We ran r²SCAN+D3 on D022 niobium trialuminide and found that its cell length a is 3.814 Å and its unit-cell edge length c is 8.528 Å. In experiments on it, a = 3.832, c = 8.597 Å (D0_22, polycrystal, about 0.9 at.% Ni dissolved, X-ray diffraction).
When dhcp lanthanum is calculated with r²SCAN0, the bulk modulus B_0 is 24 GPa. Experiment gives it a bulk modulus of 24.3 GPa (300 K).
When CsSmGeSe4 [P212121] is calculated with HSEsol, the heat of formation is -1.3 eV per atom.
When ZnTe [F-43m] is calculated with r²SCAN0 (remark: without LO-TO splitting), the highest phonon wavenumber at q = 0 (without LO–TO splitting) is 179 cm^-1. Experiment gives it a highest zone-centre phonon of 177 cm⁻¹ (zinc blende, single crystal, 300 K, off-resonance Raman).